ScTi2Co3 [P4/mmm]
functional: SevenNet-0 (machine-learned potential)
elastic constant C44: 25.71 GPa
Poisson's ratio (Hill average): 0.406
longitudinal speed of sound in a polycrystal: 5.325 km/s
transverse speed of sound in a polycrystal: 2.115 km/s
elastic Debye temperature: 296.8 K

V7Cr(1 0 0) slab [I4/mmm], 6.2 Å thick layer
functional: r²SCAN+rVV10
density of states within about 0.2 eV of the Fermi level: 1.440 states/eV per atom

Mn8N(1 1 1) slab [Fm-3m], 12.4 Å thick layer
functional: PBEsol
remark: doubtful
calculated band gap: 0.0 eV

MgWRh2 [P4/mmm]
functional: LDA
elastic Debye temperature: 407.2 K

PdSn2 [Fm-3m]
functional: PET-MAD-S 1.6 (machine-learned potential)
volume: 23 Å³ per atom
experiment: PdSn2 (I41/acd): volume 21.37 Å³/atom (diffraction)

Y6In3O2 [I4/mmm]
functional: MACE-MPA-0 (machine-learned potential)
remark: without LO-TO splitting
top optical phonon: 299 cm⁻¹

Sr3ScCrO6 [R-3c], Cl atom occupying an O lattice site (ClO), site fraction 1/24
functional: HSE06
remark: not the ground state
calculated widest gap near the Fermi level: 1.540 eV
calculated gap between filled and empty levels: 1.458 eV
net spin moment of the cell: 11 μB
largest spin moment on one atom: 2.554 μB

TiPtPdAu(1 0 0) slab [I-4m2], 5.9 Å thick layer
functional: r²SCAN+SOC
work function: 4.7 eV

Mo3PbO8 [Immm]
functional: r2SCAN
density: 6.869 g/cm³
mean distance to the nearest neighbour: 2.000 Å
lattice constant a: 6.527 Å
lattice constant b: 6.675 Å
lattice constant c: 6.914 Å
mean distance from Pb to its 6 nearest neighbours: 2.342 Å

MgZrPdCu [F-43m], neutral Pd-on-Mg antisite defect (PdMg), 32-atom simulation cell, with respect to the elemental phases
functional: PET-OMAD-S (machine-learned potential)
defect formation energy: 0.1 eV

La3Pt2NiZnSn2 [Amm2]
functional: PBEsol
bulk modulus: 96 GPa

Pd8InAl2 [C2/m]
functional: PET-OMat-S (machine-learned potential)
lowest optical phonon at the zone centre (negative if imaginary): 69.15 cm⁻¹

Hf3Co2Ni2Si5 [Pmm2], neutral Si-on-Co antisite defect (SiCo) (next to 2 Hf and 6 Si), 24-atom simulation cell, with respect to the elemental phases
functional: PBEsol
defect formation energy: 0.6 eV

cubic ZnTe, vanadium atom occupying a Zn lattice site, 25% V-doped
functional: r²SCAN+SOC
calculated widest gap near the Fermi level: 0.378 eV
calculated gap between filled and empty levels: 0.000 eV
experiment: undoped ZnTe (F-43m): band gap 2.3 eV (300 K)

LaAg3Al2 [P6/mmm], Au substituting for Ag, 5.56% Au
functional: r2SCAN
density of states within about 0.4 eV of the Fermi level: 0.528 states/eV per atom

Th2NSbO(1 0 0) slab [I-4m2], 8.0 Å thick layer
functional: PBEsol
work function: 2.9 eV